Simulation summary

ordered In0.75Al0.25P in P-43m, -1.2% (001) biaxial strain by WC → average volume per atom 23.7 Å³ per atom
Ge3SnI8 in P3m1 by rev-vdW-DF2 → average volume per atom 36.9 Å³ per atom
Hf2Ag in I4/mmm, +1.5% biaxial strain in the (001) plane by GGA-PBEsol → average volume per atom 20.1 Å³ per atom
SrCaCr4O8 in Immm by PBE+U → average volume per atom 13.5 Å³ per atom
L21 Ru2FeSn, +2.4% (001) biaxial strain by GGA-PBEsol → average volume per atom 14.9 Å³ per atom; vs measured: unstrained Ru2FeSn (Fm-3m): volume 14.91 Å³/atom (diffraction)
Sn3C2Ge in P63mc, -1.5% biaxial strain in the (0001) plane by r²SCAN → average volume per atom 19.4 Å³ per atom
Pb8S2Se3Te3 in Pmm2, uniaxial [001] strain of +1% by GGA-PBE → average volume per atom 32.2 Å³ per atom
PdPt2Te3 in Cmc2_1, +2% (001) biaxial strain by GGA-PBE → average volume per atom 22.9 Å³ per atom